Computed values

Q: What does DFT (PBEsol) give for monoclinic Y₂Co₂RhGe in C2/m, No. 12?
A: The lowest optical phonon at the zone centre (negative if imaginary) is 78.00 cm⁻¹.

Q: What does DFT (LDA) give for Zr3O in R-3c?
A: The volume is 17 Å³ per atom.
Experiment gives Zr3O (R-3c) a volume of 17.83 Å³/atom (diffraction).

Task: estimate the DFT (PBEsol) result for tetragonal In₂GaAlSb₄ in I-4, No. 82.
Answer: shear modulus (Hill average) 25.11 GPa, Young's modulus (Hill average) 64.06 GPa, elastic constant C11 70.68 GPa, elastic constant C12 36.11 GPa, elastic constant C13 36.10 GPa and elastic constant C33 70.19 GPa

Q: What does PET-OMAD-S (machine-learned potential) give for orthorhombic SrAgSn in Imm2, No. 44 (remark: without LO-TO splitting)?
A: The highest zone-center phonon is 148 cm⁻¹.

Q: What does MVS give for tetragonal NaAg₄Cl₅ in I4/mmm, No. 139 (+0.75% uniaxial strain along [001])?
A: The calculated smallest direct gap is 3.196 eV.

Q: What does rVV10 give for AgZnCl3 in Cmc21?
A: The density is 3.802 g/cm³, the mean distance to the nearest neighbour is 2.368 Å, the lattice constant a is 3.798 Å, the lattice constant b is 20.21 Å, the lattice constant c is 6.364 Å and the mean distance from the Ag site to its 5 nearest neighbours is 2.722 Å.

Task: estimate the DFT (r2SCAN) result for hexagonal Zn₂SSe in P6₃mc, No. 186.
Answer: formation energy -0.9 eV per atom

Task: estimate the DFT (LDA) result for tetragonal PtNi₂Al in I-4m2, No. 119.
Answer: magnetic moment 0.0 μB per atom

Task: estimate the DD-r2SCANH result for tetragonal Y₂NbVO₈ in I-4m2, No. 119.
Answer: calculated band gap 5.9 eV

Task: estimate the DFT (r2SCAN) result for tetragonal Mg₂ScPb in P4/mmm, No. 123 (on the lattice of Mg2ScSn).
Answer: mean distance to the nearest neighbour 3.080 Å and mean distance from the Pb site to its 12 nearest neighbours 3.131 Å

Q: What does DFT (r2SCAN) give for tetragonal Cu₃WAs₂ in P-4m2, No. 115?
A: The formation energy is 0.1 eV per atom.

Q: What does DFT (PBEsol) give for tetragonal CuSbSn in P4/nmm, No. 129?
A: The formation energy is 0.1 eV per atom.